* hexagonal YCuPb intermetallic in P63mc, no. 186: linear response in PBEsol electron-phonon coupling parameter λel-ph 0.08
* cubic LiPdBeAl intermetallic in F-43m, no. 216: linear response in PBEsol electron-phonon coupling parameter λel-ph 0.46
* tetragonal barium osmium phosphide (BaOs2P2) in I4/mmm, no. 139: linear response in r2SCAN electron-phonon coupling parameter λel-ph 0.27
* cubic SiP in Fm-3m, no. 225: linear response in PBEsol electron-phonon coupling parameter λel-ph 0.58
* tetragonal Th2Tl intermetallic in I4/mcm, no. 140: linear response in PBEsol electron-phonon coupling parameter λel-ph 0.49
* CaAcRh4 in F-43m: linear response in PBEsol electron-phonon coupling parameter λel-ph 0.49
* Ag4AlO2 in R-3m: linear response in PBEsol electron-phonon coupling parameter λel-ph 0.11
* tetragonal Ti4Tc intermetallic in I4/m, no. 87: linear response in r2SCAN electron-phonon coupling parameter λel-ph 0.82
* hexagonal V4AlGeC2 in P-6m2, no. 187: linear response in PBEsol electron-phonon coupling parameter λel-ph 0.21
* ThPd2Ge2 in I4/mmm: linear response in r2SCAN electron-phonon coupling parameter λel-ph 0.49
* Ti2Nb2CuGe in F222: linear response in PBEsol electron-phonon coupling parameter λel-ph 0.56
* La2RhIn8 in P4/mmm: linear response in PBEsol electron-phonon coupling parameter λel-ph 0.32
* monoclinic calcium antimonide (CaSb2) in P21/m, no. 11: linear response in PBEsol electron-phonon coupling parameter λel-ph 0.51; vs experimental value: electron–phonon coupling constant = 0.458 (monoclinic, single crystal, by McMillan's formula, specific heat and Tc)
* rhombohedral lithium niobium selenide (LiNb2Se4) in R-3m, no. 166: linear response in PBEsol electron-phonon coupling parameter λel-ph 0.59
* tetragonal calcium ruthenium phosphide (CaRu2P2) in I4/mmm, no. 139: linear response in PBEsol electron-phonon coupling parameter λel-ph 0.25
* Sc2BeZn3 in R-3m: linear response in PBEsol electron-phonon coupling parameter λel-ph 0.53